crystal, space group, system, theory, remark, result, observed
Zr6MoCu, Pmmm, -, MACE-MPA-0 (machine-learned potential), -, minimum optical phonon frequency ω_min at the Γ point (imaginary modes negative) 67.35 cm⁻¹, -
Ca2Cu6P5, I4/mmm, -1.6% equibiaxial strain in (001), DFT-PBEsol, -, theoretical band gap 0.0 eV, "unstrained Ca2Cu6P5 (I4/mmm): band gap = 0 eV (a metal, no gap)"
ZrHf3N4, Cmmm, -, DFT-PBEsol, -, density of states N(E) averaged over approximately E_F ± 0.2 eV 0.296 states/eV per atom, -
N-Nb2O5, C2/m, -1.5% biaxial strain in the (100) plane, r2SCAN+rVV10, -, elastic strain energy 5.018 meV/atom; mean biaxial stress (tension positive) -3.807 GPa, -
monoclinic BaBiO3, C2/m, "uniaxial ε_[001] = +3%, ε_⊥ = 0", DFT-HSE06, -, theoretical band gap 0.9 eV, -
YLu2Au3, P4/mmm, -, rev-vdW-DF2, doubtful, absorption index k at 589 nm 2.374, -
Au15AgSn4, P4/mmm, -, HISS, -, theoretical band gap 0.0 eV, -
Cs2Sr2PAs, P4mm, -, DFT-PBEsol, -, θ_D from the mean sound velocity 146.1 K, -